Ag3CrTe4 (space group No. 215) was studied in MACE-MPA-0 (machine-learned potential), where its V/N equals 35.8 Å³ per atom.

Within rVV10, C10H12N2 (space group No. 9) (at 1.5 GPa) is found to have a V/N of 8.0 Å³ per atom. When C10H12N2 (Cc) at ambient pressure is measured, the volume is 8.86 Å³/atom (100 K, diffraction).

Within rVV10, C10H24Cu2N4O8 (space group No. 2) (at 0.5 GPa) (remark: not the ground state) is found to have a V/N of 8.2 Å³ per atom. Measurements on C10H24Cu2N4O8 (P-1) at ambient pressure find a volume of 8.57 Å³/atom (123 K, diffraction).

Hf2SiGeO8 (space group No. 65) was studied in r2SCAN meta-GGA, where its V/N equals 10.5 Å³ per atom.

scheelite-type samarium arsenate (+0.8% biaxial strain in the (001) plane) was studied in r2SCAN meta-GGA, where its V/N equals 12.5 Å³ per atom.

Within Stillinger-Weber (force field), ZnHg2CdS4 (space group No. 40) is found to have a V/N of 23.7 Å³ per atom.

Within r2SCAN meta-GGA, NiPdRb2H6 (space group No. 164) is found to have a V/N of 15.0 Å³ per atom.

Within r²SCAN+rVV10, RhHgF6 (space group No. 148) is found to have a V/N of 13.5 Å³ per atom.

Au2Ni (space group No. 12) was studied in r2SCAN meta-GGA (remark: doubtful), where its V/N equals 15.2 Å³ per atom.

Within DFT (PBEsol), 4H-ZnS (space group P63mc) (+2% uniaxial strain along [0001]) is found to have a V/N of 19.4 Å³ per atom. In the lab, unstrained ZnS (4-layer polytype, P63mc) shows a volume of 19.81 Å³/atom (diffraction).

Within r2SCAN meta-GGA, IrSb (space group Fm-3m) is found to have a V/N of 19.7 Å³ per atom.

Within rVV10, SnMoS2Se2 (space group No. 12) is found to have a V/N of 23.1 Å³ per atom.

Within DFT (PBEsol), ordered Mg0.5Hg0.5Te (space group No. 39) is found to have a V/N of 33.9 Å³ per atom.

AgScSe2 (space group No. 164) was studied in HSE06 hybrid DFT, where its V/N equals 21.9 Å³ per atom.

BiAgCa (space group No. 129) was studied in PET-OMat-S (machine-learned potential), where its V/N equals 27.6 Å³ per atom.

Cr3Te2Se2 (space group No. 12) (spins alternating (010) planes) was studied in r2SCAN meta-GGA, where its V/N equals 22.4 Å³ per atom.